First-principles data

compound	symmetry	system	measured	method	result
Al2PSb	P3m1	ε_[11-20] = -1.5%, uniaxial	-	MS2	m_e* 0.19 mₑ
Co3PdGeSi3	Pm	-	-	DFT (PBEsol)	density of states within about 0.2 eV of the Fermi energy 0.358 states/eV per atom
Hf4ZrC5	I4/mmm	(001) plane strained biaxially by +0.75%	-	LDA (VWN)	density of states within about 0.2 eV of the Fermi energy 0.140 states/eV per atom
SnGeSb4Se8	Cm	(010) plane strained biaxially by +1.5%	-	DFT (PBEsol)	cell parameter a 12.95 Å; unit-cell parameter b 5.658 Å; lattice parameter c 11.63 Å; density 5.629 g cm⁻³; mean NN distance 2.672 Å; distance from antimony to the closest atom in its first coordination shell 2.609 Å
ZrBeSi	P63/mmc	-1.5% biaxial strain in the (10-10) plane	-	revTPSS	E(ε) − E(0) 6.250 meV per atom; mean in-plane stress σ_∥ (positive = tensile) -4.970 GPa
InGa3N4	Cm	-	In0.25Ga0.75N (alloy, wurtzite, P63mc): band gap 2.71 eV (film, spectroscopic ellipsometry)	HSE06@PBE	calculated band gap 1.94 eV
TiMoAl4	F222	-	-	DFT-LDA	net spin moment 0.07 μB/atom
Na2Ba3Sr3	R3m	-	-	DFT (PBE)	volume 55.6 Å³/atom
Mg2ZnO3	Pmmm	pressure: 6 GPa	-	mBJ	calculated minimum direct band gap 4.742 eV
MgIn3	Pm-3m	-	-	CHGNet 0.3.0 (machine-learned potential)	longitudinal sound velocity v_l (polycrystalline) 2.132 km s⁻¹; polycrystalline transverse sound velocity 0.377 km s⁻¹; Θ_D (elastic) 43.40 K
MgCl2	P42/mnm	-	MgCl2 (P-3m1): volume 22.68 Å³/atom (diffraction)	PW91	volume 22.9 Å³/atom
Mg2Cd2CaZnSe6	Cm	-	-	r2SCAN meta-GGA	E_form -1.19 eV per atom
SnSe2	-	nanosheet	-	DFT (PBE)	average in-plane Young's modulus of the sheet 56.63 N/m
hexagonal diamond Si	P63/mmc	ε_[1-100] = -1.2%, uniaxial	-	DFT (PBE)	lowest zone-center optical phonon frequency (negative if imaginary) 101.2 cm⁻¹
CdZn4S4Se	R3m	+2.25% shear strain between [1-100] and [0001]	-	DFT (PBE)	calculated band gap 0.68 eV
Ca2NH	P-6m2	at 6 GPa	-	HSE06@PBE	calculated minimum direct band gap 2.641 eV